Benchmark for BaCo2P2O8 (P-3)

Lattice constant c
- measured: 8.261 Å (diffraction)
- calculated, HSE06 hybrid DFT: 8.119 Å

Lattice constant a
- measured: 5.223 Å (diffraction)
- calculated, HSE06 hybrid DFT: 5.344 Å

Volume
- measured: 15.01 Å³/atom (diffraction)
- calculated, r²SCAN+U: 15.41 Å³/atom
- calculated, r2SCAN meta-GGA: 15.31 Å³/atom